1. rutile-type zirconium dioxide, at 2 gigapascals: HSEsol calculated band gap 5.25 eV [experimental value: ZrO2 (P21/c) at ambient pressure: band gap = 5.5 eV]
2. In3Au4Zn [#123]: PBEsol+D3(BJ) calculated band gap 0.00 eV